Computed values

Q: What does MACE-MPA-0 (machine-learned potential) give for the ordered BaGe0.5Si0.5(010) surface (Amm2) (t_film = 7.5 Å)?
A: The surface energy is 0.67 J m-2.

Task: estimate the DFT-PBEsol result for a neutral N vacancy (site 2 of 4) in Sc5Al2N7 (C2/m) (42-atom cell).
Answer: computed width of the largest electronic gap close to EF 0.461 eV and computed ε(lowest unoccupied) − ε(highest occupied) 0.000 eV

Task: estimate the PET-MAD-S 1.6 (machine-learned potential) result for Mg3Bi (Pm-3m).
Answer: average volume per atom 23.9 Å3/atom

Task: estimate the DFT-PBEsol result for the (10-10) surface of AlGa2N3 (P-3m1) (10.3 Å film).
Answer: E_vac − EF 5.38 eV

Task: estimate the PW91 result for the WGe2(001) surface (I4/mmm) (t_film = 4.1 Å) (remark: doubtful: it includes the strain energy of another functional's geometry).
Answer: surface energy 1.33 J m-2

Task: estimate the r²SCAN+rVV10 result for In at the Zr position (next to 3 S and 3 Se) in ZrSSe (P1) (substitution level 1/12).
Answer: computed width of the largest electronic gap close to EF 0.913 eV and computed ε(lowest unoccupied) − ε(highest occupied) 0.000 eV
In experiments on ZrSSe (P-3m1), the band gap is 1.46 eV (single crystal, n-type, approximate).

Task: estimate the MACE-MPA-0 (machine-learned potential) result for ordered CaHf0.25Zr0.75S3 (Pm).
Answer: E_form -1.74 eV per atom

Task: estimate the DFT-r2SCAN result for a neutral Ge monovacancy (next to 2 Ge and 2 Si) in ordered Si0.5Ge0.4Sn0.1 (Imm2) (50-atom supercell).
Answer: average nearest-neighbor outward relaxation at the defect site -0.286 Å and max. displacement of host atoms 0.413 Å

Task: estimate the HSEsol result for Fe at the Ti position in ordered Zr0.5Ti0.5S2 (Pmmn) (substitution level 1/4).
Answer: computed width of the largest electronic gap close to EF 0.675 eV, computed ε(lowest unoccupied) − ε(highest occupied) 0.675 eV, total spin magnetic moment of the cell 4 μB and largest atomic spin magnetic moment 3.431 μB

Task: estimate the MACE-MPA-0 (machine-learned potential) result for a neutral Se monovacancy in 2H-NbSe2 (P63/mmc) (niobium-rich, 24 atoms/cell) (remark: doubtful: it includes the strain energy of another functional's geometry).
Answer: defect formation enthalpy ΔHf 1.60 eV

Task: estimate the DFT-PBEsol result for the (110) surface of rock-salt ScN (Fm-3m) (9.5 Å film).
Answer: EA 3.04 eV

Q: What does DFT-HSE06 give for the Na3ClI2(11-20) surface (P-3m1) (t_film = 4.4 Å)?
A: The computed energy gap is 4.63 eV.

Task: estimate the Stillinger-Weber (force field) result for the (010) surface of Cd3SSe2 (Imm2) (6.4 Å film).
Answer: surface energy 0.80 J m-2

Q: What does PET-OMat-S (machine-learned potential) give for TaW2C3 (P-6m2)?
A: The elastic tensor component C44 is 204.7 GPa, the VRH Poisson's ratio is 0.235, the polycrystalline longitudinal sound velocity is 6.545 km/s, the S-wave velocity of the polycrystalline material is 3.852 km/s and the elastic-constant Debye temperature TD is 573.6 K.

Q: What does DFT-PBE give for the Ge(110) surface (H-terminated 4.0 Å slab)?
A: The surface energy referenced to the bulk and molecular H2 is 0.350 J m-2.

Task: estimate the DFT-PBE result for the NiAgCu2(10-10) surface (P-3m1) (t_film = 4.6 Å).
Answer: mean nearest-neighbour (NN) spacing 2.471 Å, distance between the top and bottom atomic planes of the slab 2.765 Å and shortest nearest-neighbor distance 2.364 Å

Q: What does DFT (LDA) give for a (010) film of TiSi (roughly 10 Å in thickness, outermost Ti sites occupied by Zr)?
A: The mean nearest-neighbour (NN) spacing is 2.612 Å, the thickness d from the bottommost to the topmost atom is 8.822 Å and the distance from a substituted site to the nearest host atom in the film is 2.628 Å.

Q: What does DFT-r2SCAN give for the Hf2ZrCN(11-20) surface (R3m) (t_film = 6.5 Å)?
A: The surface energy is 2.71 J m-2.

Q: What does DFT (LDA) give for the In4NP2As(11-20) surface (R3m) (t_film = 6.1 Å)?
A: The ionization energy is 5.04 eV.

Task: estimate the MACE-MPA-0 (machine-learned potential) result for the (010) surface of ZrNbZn2 (Amm2) (7.9 Å film).
Answer: surface energy 1.51 J m-2

Q: What does DFT-PBEsol give for TiNb2TaO8 (Pm)?
A: The E_form is -2.80 eV per atom.

Task: estimate the DFT-PBEsol result for the InGaS3(010) surface (Cc) (t_film = 10.0 Å).
Answer: computed minimum vertical band gap 0.555 eV
In the lab, bulk InGaS3 (P61) shows a band gap of 2.73 eV (imaging spectroscopic ellipsometry).

Task: estimate the rev-vdW-DF2 result for a neutral Te vacancy (site 8 of 8) in Ge2BiSb3Te8 (Pm) (28-atom cell, from the pure elements).
Answer: defect formation enthalpy ΔHf 1.65 eV

Task: estimate the PBE+D3(BJ) result for the In3PAsSb(010) surface (Imm2) (t_film = 4.4 Å).
Answer: EA 3.75 eV

Q: What does HSE06+D3(BJ) give for Ga5PAs4 (R3m)?
A: The computed energy gap is 1.25 eV.
Experiment gives GaP0.2As0.8 (alloy, F-43m) a band gap of 1.65 eV (300 K, direct, electroreflectance).

Task: estimate the DFT-PBE result for a sheet of Ge8Te5Se3.
Answer: mean nearest-neighbour (NN) spacing 2.640 Å, thickness d from the bottommost to the topmost atom 3.109 Å, lattice parameter a 8.693 Å, b lattice parameter 16.57 Å, mean Te–neighbor distance (3 nearest neighbors) 2.827 Å and mean Se–neighbor distance (3 nearest neighbors) 2.624 Å

Task: estimate the PET-OMat-S (machine-learned potential) result for ordered NiGe0.5Si0.5 (P21/m).
Answer: K0 146 GPa

Task: estimate the DFT-PBE result for the ordered CoGa0.5Al0.5(110) surface (P4/mmm) (t_film = 6.1 Å).
Answer: surface energy 1.81 J m-2

Task: estimate the DFT-PBEsol result for a neutral Rh monovacancy in Rh2Bi (Fm-3m) (rhodium-rich, 24 atoms/cell).
Answer: defect formation enthalpy ΔHf 0.03 eV

Task: estimate the DFT-PBEsol result for the Mn3Sn(0001) surface (P63/mmc) (t_film = 6.4 Å).
Answer: mean nearest-neighbour (NN) spacing 2.531 Å, distance between the top and bottom atomic planes of the slab 4.736 Å and shortest nearest-neighbor distance 2.476 Å

Q: What does DFT-PBE give for a (110) film of RuTi (roughly 9 Å in thickness, outermost Ti sites occupied by Ta)?
A: The mean nearest-neighbour (NN) spacing is 2.618 Å, the thickness d from the bottommost to the topmost atom is 6.752 Å and the distance from a substituted site to the nearest host atom in the film is 2.676 Å.

Q: What does PET-OMat-S+D3(BJ) (machine-learned potential) give for a sheet of SnSSe (P3m1) (2-layer stack)?
A: The cleaving energy is 0.36 J m-2.